Benchmark for SiSe2 (Ibam)

Formation energy: calculated: HSE06+D3 -0.478 eV/atom; PET-MAD-S 1.6+D3(BJ) (machine-learned potential) -0.498 eV/atom; PET-OMAD-S+D3(BJ) (machine-learned potential) -0.35 eV/atom; PBE+D3(BJ) -0.382 eV/atom; DFT-r2SCAN -0.517 eV/atom | lab: -180 kJ/mol, or -0.61 eV/atom (formation enthalpy, 298 K, thermochemical tables)
Volume: calculated: PET-OMAD-S+D3(BJ) (machine-learned potential) 24.65 Å³/atom; vdW-DF-cx 27.96 Å³/atom; PET-OMat-S+D3(BJ) (machine-learned potential) 27.07 Å³/atom; SevenNet-l3i5+D3(BJ) (machine-learned potential) 26.44 Å³/atom; HSE06+D3 29.96 Å³/atom; PBE+D3 28.48 Å³/atom; PBE+D3(BJ) 26.97 Å³/atom; PET-MAD-S 1.6+D3(BJ) (machine-learned potential) 28.08 Å³/atom; r2SCAN+D3(BJ) 27.88 Å³/atom; DFT (LDA) 26.33 Å³/atom; optB88-vdW 28.26 Å³/atom; DFT-r2SCAN 30.58 Å³/atom; MACE-MPA-0+D3(BJ) (machine-learned potential) 28.55 Å³/atom | lab: 28.28 Å³/atom (diffraction); 28.25 Å³/atom (diffraction)
Highest zone-center phonon (calculated without LO-TO splitting): calculated: HSE06+D3 524.2 cm⁻¹; PBE+D3(BJ) 492.6 cm⁻¹; SevenNet-l3i5+D3(BJ) (machine-learned potential) 493.9 cm⁻¹ | lab: 515 cm⁻¹ (bulk chain structure of edge-sharing tetrahedra, Raman)
Density: calculated: PBE+D3(BJ) 3.818 g/cm³; HSE06+D3 3.437 g/cm³; DFT-r2SCAN 3.37 g/cm³ | lab: 3.65 g/cm³